Computed values

| formula | space group | case | lab value | functional | result |
|---|---|---|---|---|---|
| CoNi2PtSi4 | P21/m, no. 11 | Si-site Zn (next to 2 Co, 3 Ni, 1 Pt and 2 Si), dopant: Zn, 12.5% | - | PBEsol | lattice constant a 7.934 Å; lattice constant b 3.218 Å; lattice constant c 7.953 Å; mean distance from the doped site to its 8 nearest neighbours 2.530 Å; change in volume per atom 0.524 % |
| chalcopyrite copper gallium telluride | - | Te-site Sb, 1-in-16 replacement | - | r²SCAN | lattice constant a 6.019 Å; lattice constant c 12.09 Å; mean distance from the doped site to its 4 nearest neighbours 2.570 Å; change in volume per atom 0.128 % |
| Ge2Si3Sn | P3m1, no. 156 | - | - | PBEsol | lattice constant a 4.033 Å; lattice constant c 9.895 Å; density 4.149 g/cm³; mean distance to the nearest neighbour 2.428 Å; shortest distance between two atoms other than H 2.396 Å |
| tetragonal FeTe | P4/nmm | - | a = 3.825, c = 6.291 Å (PbO structure), density 6.8 g/cm³ | PBE+D3(BJ) | lattice constant a 3.609 Å; lattice constant c 6.260 Å; density 7.472 g/cm³; mean distance to the nearest neighbour 2.560 Å; mean spacing of the layers 6.260 Å |
| Al3IrRh2 | C2/m, no. 12 | Al-site Ge (next to 2 Ir and 6 Rh), 1-in-12 replacement | - | LDA | lattice constant a 4.197 Å; lattice constant b 12.61 Å; lattice constant c 2.961 Å; mean distance from the doped site to its 8 nearest neighbours 2.550 Å; change in volume per atom 0.522 % |
| marcasite-type ruthenium diantimonide | - | -2.4% biaxial strain in the (001) plane | RuSb2 (Pnnm): a = 5.951, b = 6.674, c = 3.179 Å (X-ray diffraction, on the paper's own axes) | PBE | lattice constant a 5.874 Å; lattice constant b 6.581 Å; lattice constant c 3.273 Å |
| ZrPtSe4 | P2/m | - | - | PBE+D3(BJ) | lattice constant a 5.888 Å; lattice constant b 3.754 Å; lattice constant c 6.034 Å; density 7.507 g/cm³; mean distance to the nearest neighbour 2.584 Å; mean distance from Zr to its 6 nearest neighbours 2.680 Å |
| C15 Co2Ti | Fd-3m, no. 227 | - | a = 6.704 Å (cubic) | PBEsol | lattice constant a 6.544 Å |
| Ga4SSe3 | P3m1, no. 156 | Ga-site Cd (site 4 of 4), 1-in-16 replacement | - | PBE+D3(BJ) | lattice constant a 3.770 Å; lattice constant c 15.51 Å; mean distance from the doped site to its 4 nearest neighbours 2.581 Å; change in volume per atom -0.081 % |
| GaN2Sc | R-3m, no. 166 | - | - | PBEsol | lattice constant a 3.109 Å; lattice constant c 14.77 Å |
| AlPbZr4 | P-6m2, no. 187 | - | - | PBEsol | lattice constant a 4.985 Å; lattice constant c 5.889 Å |
| S2ScTl | P63/mmc, no. 194 | - | a = 3.761, c = 14.942 Å (powder) | r²SCAN | lattice constant a 3.790 Å; lattice constant c 14.96 Å |
| AlBNP | P-6m2, no. 187 | - | - | r2SCAN+D3(BJ) | lattice constant a 3.146 Å; lattice constant c 6.855 Å |
| elpasolite F6GaKRb2 | - | K-site Tl, 1-in-4 replacement | - | PBE | lattice constant a 9.033 Å; mean distance from the doped site to its 6 nearest neighbours 2.601 Å; change in volume per atom 1.991 % |
| Cd3Hg2Te7Zn2 | R3m, no. 160 | Te-site Sb (site 3 of 7), dopant: Sb, 4.76% | - | PBE | lattice constant a 4.586 Å; lattice constant c 79.22 Å; mean distance from the doped site to its 4 nearest neighbours 2.776 Å; change in volume per atom -0.375 % |
| wurtzite zinc telluride | P63mc, no. 186 | - | a = 4.31, c = 7.09 Å (wurtzite, 298 K) | PBEsol | lattice constant a 4.282 Å; lattice constant c 7.049 Å |
| iron | Fmmm, no. 69 | substitutional Ru, -1.2% biaxial strain in the (110) plane, 1/32 doping | - | PBE | lattice constant a 3.380 Å; lattice constant b 3.499 Å; lattice constant c 3.636 Å; mean distance from the doped site to its 12 nearest neighbours 2.514 Å; change in volume per atom 1.072 % |
| GeSi7Ti8 | P2/m, no. 10 | Si-site Ga (site 5 of 5), 1-in-14 replacement | - | PBEsol | lattice constant a 7.594 Å; lattice constant b 3.637 Å; lattice constant c 8.311 Å; mean distance from the doped site to its 12 nearest neighbours 2.738 Å; change in volume per atom 0.222 % |
| Ca3ZnCu2O6 | P2/m | - | - | PBE | lattice constant a 5.040 Å; lattice constant b 3.925 Å; lattice constant c 7.489 Å |
| Ag3Al | I4/mmm | - | Ag3Al (Mn type (cP20), P4332): density 8.7 g/cm³ | PBEsol | lattice constant a 3.982 Å; lattice constant c 8.169 Å; density 8.990 g/cm³; mean distance to the nearest neighbour 2.816 Å; shortest distance between two atoms 2.816 Å |
| AsGeSe | - | Ge-site Ga (site 1 of 2) in a sheet, dopant: Ga, 25% | - | PBEsol | lattice constant a 5.049 Å; lattice constant b 10.29 Å; height between the outermost atoms 3.498 Å; mean distance from the doped site to its 4 nearest neighbours 2.447 Å; change in area per atom 1.434 % |
| As4GeK2Na2Si | C2, no. 5 | - | - | PBE | lattice constant a 9.367 Å; lattice constant b 12.93 Å; lattice constant c 6.538 Å; density 3.046 g/cm³; mean distance to the nearest neighbour 2.755 Å; mean distance from Ge to its 4 nearest neighbours 2.485 Å |
| CdSe5Zn4 | R3m, no. 160 | - | - | PBE | lattice constant a 4.114 Å; lattice constant c 50.71 Å |
| AlGa2P3 | P3m1, no. 156 | Ga-site Pb (site 3 of 4), 1-in-12 replacement | - | PBEsol | lattice constant a 3.884 Å; lattice constant c 19.04 Å; mean distance from the doped site to its 4 nearest neighbours 2.651 Å; change in volume per atom 2.411 % |
| AgPtRu2 | P3m1, no. 156 | Ru-site Au (site 5 of 6), dopant: Au, 16.7% | - | r²SCAN | lattice constant a 2.756 Å; lattice constant c 27.77 Å; mean distance from the doped site to its 12 nearest neighbours 2.842 Å; change in volume per atom 2.440 % |
| titanium monosulfide | P-6m2, no. 187 | - | a = 3.287, c = 3.21 Å (powder) | PBE | lattice constant a 3.267 Å; lattice constant c 3.220 Å |
| rutile vanadium dioxide | - | vanadium-site Cr, dopant: Cr, 12.5% | - | PBE | lattice constant a 4.574 Å; lattice constant c 2.848 Å; mean distance from the doped site to its 6 nearest neighbours 1.949 Å; change in volume per atom -0.161 % |
| AsPTa2 | Imm2, no. 44 | Ta-site Nb (next to 2 As and 4 P), dopant: Nb, 25% | - | PBEsol | lattice constant a 3.358 Å; lattice constant b 3.386 Å; lattice constant c 11.46 Å; mean distance from the doped site to its 6 nearest neighbours 2.563 Å; change in volume per atom 0.143 % |
| delafossite CuLaO2 | - | Cu-site Mg, 1-in-8 replacement | - | PBEsol | lattice constant a 3.813 Å; lattice constant c 16.96 Å; mean distance from the doped site to its 2 nearest neighbours 1.878 Å; change in volume per atom 0.625 % |
| AlGaN3Sc | Imm2, no. 44 | - | - | PBE | lattice constant a 3.027 Å; lattice constant b 4.387 Å; lattice constant c 9.039 Å; density 5.082 g/cm³; mean distance to the nearest neighbour 2.085 Å; mean distance from Ga to its 6 nearest neighbours 2.159 Å |
| LaSi2TaO8 | I-4m2 | Sb substituting for Si (site 1 of 2), 25% Sb | - | PBEsol | lattice constant a 6.939 Å; lattice constant c 6.197 Å; mean distance from the doped site to its 4 nearest neighbours 1.983 Å; change in volume per atom 5.808 % |
| gold(I) bromide | P42/ncm, no. 138 | Au-site Pt, dopant: Pt, 25% | - | rev-vdW-DF2 | lattice constant a 4.007 Å; lattice constant c 13.04 Å; mean distance from the doped site to its 2 nearest neighbours 2.435 Å; change in volume per atom -5.011 % |